First-principles data

According to TASK, trigonal Ba3Mg2Cu2P4 [P-3m1, trigonal] has a hole eff. mass (directional harmonic avg.) of 0.253 m₀.

At the rVV10 level, orthorhombic NbReMo2Se8 [Pmm2, orthorhombic] (-1.5% biaxial strain parallel to (010)) shows a volume per atom of 20.9 Å^3/atom.

At the r2SCAN level, tetragonal Ta2NbGe2 [P4/mbm, tetragonal] shows a K0 of 198 GPa.

At the rigid-ion Morse (force field) level, triclinic BaGe2O5 [P-1, triclinic] shows a θD from elastic constants of 456.4 K.

According to r²SCAN+SOC, tetragonal Hf3TiC4 [I4/mmm, tetragonal] has a D(E) averaged from about 0.2 eV below to about 0.2 eV above EF of 0.123 states/eV per atom.

At the BEEF-vdW level, cubic Na3AuO [Pm-3m, cubic] shows a lowest optical phonon frequency at Γ (imaginary shown as negative) of -50.43 cm⁻¹.

According to PBEsol, tetragonal Sr3PtO4 [I4/mmm, tetragonal] has a GH of 39.49 GPa, a Hill-averaged Young's modulus of 105.2 GPa, an elastic constant C11 of 267.6 GPa, an elastic constant C12 of 137.2 GPa and an elastic constant C13 of 21.13 GPa.

At the PET-OMat-S (machine-learned potential) level, tetragonal Sc2Zr2BiSb [I4mm, tetragonal] shows a formation enthalpy of -0.60 eV atom⁻¹.

At the r2SCAN level, La2S3 [C2/c] shows a mean distance between the lanthanum site and the 6 closest atoms of 2.911 Å.

According to LDA, tetragonal PtNi3Si2 [P4mm, tetragonal] has a formation enthalpy of -0.64 eV atom⁻¹.

According to PBEsol, orthorhombic Cd4SSe3 [Pmn2_1, orthorhombic] has a lowest optical phonon frequency at Γ (imaginary shown as negative) of 33.58 cm⁻¹.

At the PBEsol level, V2MoRu [Fm-3m] shows a volume per atom of 13.5 Å^3/atom.

According to HSE06, hexagonal ScInSe2 [P6_3/mmc, hexagonal] has a calculated VBM–CBM gap of 0.56 eV.

At the Stillinger-Weber (force field) level, tetragonal HgTe [P4_2/mnm, tetragonal] (remark: without LO-TO splitting) shows a top zone-centre optical mode of 203 cm⁻¹. As measured, HgTe (zinc blende, F-43m) has a highest zone-centre phonon of 116 cm⁻¹ (film, 1.5 K, resonant Raman scattering).

At the HSE06 level, monoclinic In2AlBi3 [Cm, monoclinic] shows a calculated VBM–CBM gap of 0.00 eV.

At the GFN1-xTB (tight binding) level, trigonal TiSi4C5 [P3m1, trigonal] shows a calculated minimum direct band gap of 0.877 eV.

According to HSE06, orthorhombic LaZn2GaGe [Imm2, orthorhombic] has a D(E) averaged from about 0.2 eV below to about 0.2 eV above EF of 0.218 states/eV per atom.

At the r²SCAN+D3(BJ) level, hexagonal LaScO3 [P6_3/mmc, hexagonal] shows a static dielectric constant of 18.4. Measurements on LaScO3 (Pnma) find a static permittivity of 30 (298 K).

According to PET-OMAD-S (machine-learned potential), CaYS2 [P4/mmm] has a volume per atom of 21.0 Å^3/atom.

At the optB86b-vdW level, orthorhombic NbNiAl2 [Pmmn, orthorhombic] shows a volume per atom of 14.7 Å^3/atom.

At the PET-OMat-S (machine-learned potential) level, monoclinic Cu7AgO4 [C2/m, monoclinic] shows a volume per atom of 14.0 Å^3/atom.

According to PBEsol+SOC, hexagonal RbCuSe [P-6m2, hexagonal] (keeping the KCuSe lattice) has a calculated minimum direct band gap of 0.325 eV.

According to BEEF-vdW, monoclinic Ru3Rh2Al5 [P2/m, monoclinic] has a formation enthalpy of -0.87 eV atom⁻¹.

At the r²SCAN+SOC level, A15 V3Au (-0.8% biaxial strain parallel to (110)) shows a volume per atom of 14.0 Å^3/atom. As measured, unstrained V3Au (Pm-3m) has a volume of 15.57 Å³/atom (diffraction).

At the HISS level, hexagonal AlB2 [P6/mmm, hexagonal] (-1% axial strain in the [0001] direction) shows a D(E) averaged from about 0.2 eV below to about 0.2 eV above EF of 0.099 states/eV per atom, a strain-induced change in total energy of 1.361 meV/atom and a uniaxial stress σ (positive in tension) of -4.545 GPa.

At the PBEsol level, SrGa2B2O7 [R32] (remark: without LO-TO splitting) shows a top zone-centre optical mode of 1249 cm⁻¹.

At the r2SCAN level, hexagonal Ca2PdAgP2 [P-6m2, hexagonal] (keeping the Ca2PdCuP2 lattice) shows an electron-phonon resistivity at 300 K of 14.3 μΩ cm.

At the r2SCAN level, monoclinic GeCdSn2SbAs3 [Cm, monoclinic] shows a crystallographic density Dx of 5.419 g/cm^3, an avg. NN distance rNN of 2.596 Å, a lattice parameter a of 8.549 Å, a cell length b of 8.520 Å, a cell length c of 7.289 Å and a ∠(a, c) of the conventional cell of 117.4 degrees.

At the mTASK level, monoclinic Fe2As2O7 [C2/m, monoclinic] shows a D(E) averaged from about 0.4 eV below to about 0.4 eV above EF of 0.142 states/eV per atom, a spin polarisation in the vicinity of the Fermi level of -92.38 % and a maximum local spin moment of 3.793 Bohr magnetons.

According to HSE06, orthorhombic Ba4SiGeO8 [Pmn2_1, orthorhombic] has a calculated VBM–CBM gap of 6.07 eV.

According to HSE06, orthorhombic SrCaSnO4 [Pmc2_1, orthorhombic] has a K0 of 122 GPa.

According to optPBE-vdW, PtSnS2Te2 [P3m1] has a volume per atom of 26.5 Å^3/atom.